HfTaV2C4 in C2/m (+4.5% uniaxial strain along [100]) was studied in GGA-PBEsol, where its V/N equals 10 A^3/atom.

Within GGA-PBEsol, CaTiGeO5 in C2/c is found to have a V/N of 12 A^3/atom.

AsTe in Fm-3m was studied in OFR2, where its V/N equals 25 A^3/atom.

MgZr3As in Pm-3m was studied in MACE-MPA-0 (machine-learned potential), where its V/N equals 26 A^3/atom.

beta-magnesium molybdate was studied in SevenNet-l3i5 (machine-learned potential), where its V/N equals 14 A^3/atom. Experiment gives it a volume of 13.23 Å³/atom (293 K, diffraction).

Within r²SCAN, FeSi (iron monosilicide) in Pm-3m is found to have a V/N of 10 A^3/atom.

Within SevenNet-0 (machine-learned potential), Ca5Au4Al in P4/mmm is found to have a V/N of 25 A^3/atom.

Within GGA-PBEsol, V4ZnC2As in P-6m2 is found to have a V/N of 12 A^3/atom.

Fe2Pd3Ni3 in Pmmm was studied in MACE-MPA-0 (machine-learned potential), where its V/N equals 13 A^3/atom.

HfSn3S6Se2 in C2 was studied in GGA-PBEsol, where its V/N equals 24 A^3/atom.

SrPd4O8 in R-3m (-3% biaxial strain in the (0001) plane) was studied in GGA-PBEsol, where its V/N equals 14 A^3/atom.

Within r²SCAN, Ta4V5 in I4/mmm is found to have a V/N of 15 A^3/atom.

CrRhPd6 in P4/mmm (-1% biaxial strain in the (110) plane) was studied in GGA-PBEsol (remark: doubtful), where its V/N equals 14 A^3/atom.

Within r²SCAN, RbPH in P1 is found to have a V/N of 29 A^3/atom.

Within MACE-MPA-0 (machine-learned potential), Pb4CdS4Te in I4/m is found to have a V/N of 28 A^3/atom.

Zr2WAu in P4/mmm was studied in vdW-DF3-opt2, where its V/N equals 19 A^3/atom.